DFT results

Crystal & Symmetry & System & experiment & Functional & Result \\
\hline
TaC & #194 & B4-type starting model & TaC (cubic, Fm-3m): formation enthalpy -142.7 kJ/mol (298 K) & MACE-MPA-0 (machine-learned potential) & formation energy per atom -0.46 eV atom⁻¹ \\
TaWMo2P4 & #25 & - & - & r²SCAN & V/N 14.8 Å³ per atom \\
ordered Cd0.5Zn0.5Se & #156 & at 2 GPa & - & Stillinger-Weber (force field) & V/N 24.3 Å³ per atom \\
AuGaSe2 & P3m1 & - & - & MACE-MPA-0 (machine-learned potential) & minimum optical phonon frequency ω_min at the Γ point (imaginary modes negative) 26.67 1/cm \\
ordered Si0.5Ge0.5 & #166 & biaxial ε∥ = +2%, (10-10) plane & - & PET-OMat-S (machine-learned potential) & minimum optical phonon frequency ω_min at the Γ point (imaginary modes negative) 85.02 1/cm \\
2H-GaP & - & - & GaP (F-43m): formation enthalpy -103 kJ/mol (from red phosphorus, at 298 K, by solution calorimetry in liquid tin) & MS2 & formation energy per atom -0.40 eV atom⁻¹ \\
FeCoB & #46 & biaxial ε∥ = -0.75%, (001) plane & - & GGA-PBEsol & cell parameter a 4.118 angstrom; lattice parameter b 4.938 angstrom; cell length c 4.999 angstrom; mass per unit volume 8.206 g/cm3; average distance from each atom to its closest neighbor 2.099 angstrom; minimum first-shell distance around Fe 2.126 angstrom \\
ordered Sn0.125Ge0.875 & #25 & - & - & GGA-PBE & minimum optical phonon frequency ω_min at the Γ point (imaginary modes negative) 56.15 1/cm \\